Calculated properties

Calculations on O2 Sr2 Te2 Zr1 (No. 139) with TASK yield an onset of strong absorption (10 per μm) of 2.511 eV, a reflectance at 589 nm of 21.90 %, a refractive index at 589 nm of 2.730, an extinction coefficient at 589 nm of 0.263, a refractive index at 193 nm of 2.420 and an extinction coefficient at 193 nm of 0.975.
With HSE06+D3(BJ), we obtain for C10H8N2O2Se (No. 2) a calculated band gap of 3.25 eV.
With MACE-MPA-0 (machine-learned potential), we obtain for Cd5 Te7 Zn2 (No. 160) (remark: without LO-TO splitting) a top optical phonon of 167 cm-1.
With DFT (r2SCAN), we obtain for In3 Rh4 Sc1 (No. 166) (+2.25% shear strain between [1-100] and [0001]) an energy relative to the unstrained cell of 1.668 meV/atom and a shear stress of 1.370 GPa.
With DFT (r2SCAN), we obtain for O5 Ti4 (No. 87) (+2% biaxial strain in the (100) plane) a density of states within about 0.2 eV of the Fermi level of 0.469 states/eV per atom, an energy relative to the unstrained cell of 10.55 meV/atom and a mean in-plane stress, positive in tension of 8.094 GPa.
With Stillinger-Weber (force field), we obtain for Cd5 Hg2 Te7 (No. 160) a bulk modulus of 43 GPa.
Calculations on Ni2AgIn2 (P3m1) with PET-OMat-S (machine-learned potential) yield a volume of 17.5 Å³/atom.
With DFT (r2SCAN), we obtain for Fe1 Ga2 Mn1 Ni4 (No. 123) (+1% uniaxial strain along [001]) a mean transverse strain of -0.433 %.
Calculations on Fe1 Mn1 Pd1 Rh1 (No. 119) with DFT (PBEsol) yield a lattice constant a of 3.865 Å, a lattice constant c of 7.060 Å, a density of 10.08 g/cm³, a mean distance to the nearest neighbour of 2.617 Å, a shortest distance from Pd to its first shell of neighbours of 2.617 Å and a longest distance from Pd to its first shell of neighbours of 2.733 Å.
Calculations on S8 Sb3 V1 (No. 166) with vdW-DF2 yield an energy of formation of -0.41 eV/atom.
Calculations on Co1 Cs2 F1 S1 Se1 (No. 8) (+2% uniaxial strain along [11-20], other dimensions held) with hybrid DFT (HSE06) (remark: doubtful) yield a mean electron mass of 0.77 m_e.
With hybrid DFT (HSE06), we obtain for Be1 Hg1 Se3 Zn1 (No. 8) a volume of 22.6 Å³/atom.
With mBEEF, we obtain for Ba3 Bi2 C7 (No. 139) a calculated band gap of 0.00 eV.
Calculations on Ti3Cu4 (I4/mmm) (+1.5% uniaxial strain along [110]) with DFT (PBEsol) yield a density of states within about 0.2 eV of the Fermi level of 0.558 states/eV per atom, a spin polarisation near the Fermi level of 4.33 %, a largest spin moment on one atom of 0.212 μB, an energy relative to the unstrained cell of 1.829 meV/atom and a uniaxial stress, positive in tension of 3.425 GPa. When unstrained Ti3Cu4 (I4/mmm) is measured, the ordered moment is 0.17 μB (single crystal, for Ti, 5 K, single-crystal neutron diffraction).
Calculations on Au2 Pd1 (No. 12) with hybrid DFT (HSE06) yield a density of states within about 0.2 eV of the Fermi level of 0.240 states/eV per atom.
With MACE-MPA-0 (machine-learned potential), we obtain for Mn2Co3Zn (P-3m1) a lowest optical phonon at the zone centre (negative if imaginary) of 89.28 cm⁻¹.